First-principles data

orthorhombic B$_3$N$_2$P (space group Imm2), +4.5% shear strain between [001] and [100] by r²SCAN -> calculated E$_{gap}$ 1.02 eV
NbReGe2Si2 (space group Cm), +1% biaxial strain in the (001) plane by GGA-PBEsol -> cell parameter a 8.806 Å, lattice parameter b 3.285 Å, c-axis lattice parameter 6.535 Å, crystallographic density D$_x$ 9.128 g/cm3, average nearest-neighbor distance ⟨d$_{NN}$⟩ 2.646 Å, minimum first-shell coordination distance d$_{min}$ of Ge 2.665 Å
VNbN (space group P3m1) by MACE-MPA-0 (machine-learned potential) -> VRH shear modulus G 47.32 GPa, modulus of elasticity (Hill average) 133.0 GPa, C11 352.7 GPa, C12 156.3 GPa, C13 175.3 GPa, C33 390.2 GPa
tetragonal La$_2$ZnVO$_6$ (space group P4/mmm) by GGA-PBEsol (remark: doubtful) -> DOS near E$_F$ (about ±0.2 eV) 0.293 states/eV per atom
rutile-type SiO$_2$, at 3 GPa by revPBE -> calculated E$_{gap}$ 5.26 eV [observed: SiO2 (P42/mnm) at ambient pressure: optical gap 8.75 eV (single crystal, 290 K, optical absorption threshold)]
tetragonal PbHfO$_2$S (space group P4/mmm), at 6 GPa by GGA-PBE -> conduction-band effective mass 0.17 m0
tetragonal Ba$_2$TiSnO$_6$ (space group P4/mmm), +1.5% uniaxial strain along [100] by GGA-PBEsol -> average volume per atom 13.5 Å^3/atom
rhombohedral SnSi$_4$C$_5$ (space group R3m) by LAK (remark: doubtful: it includes the strain energy of another functional's geometry) -> E$_f$ 0.05 eV per atom
anatase TiO$_2$ by r2SCAN+rVV10 (remark: doubtful: it includes the strain energy of another functional's geometry) -> relative total energy (Pnma phase taken as zero) -115.2 meV per atom
cubic RbKAu$_2$ (space group Fm$\bar{3}$m), at 2 GPa by PET-OMAD-S (machine-learned potential) -> average volume per atom 28.3 Å^3/atom
monoclinic Mg$_5$CuO$_6$ (space group P2/m) by GGA-PBE -> DOS near E$_F$ (about ±0.4 eV) 0.196 states/eV per atom, spin polarisation of the electronic states near the Fermi level -83.94 %, maximum local spin moment 0.594 μ_B
cubic ZnMn$_2$Se$_4$ (space group Fd$\bar{3}$m), -1.5% biaxial strain in the (001) plane by CHGNet 0.3.0 (machine-learned potential) -> average volume per atom 21.7 Å^3/atom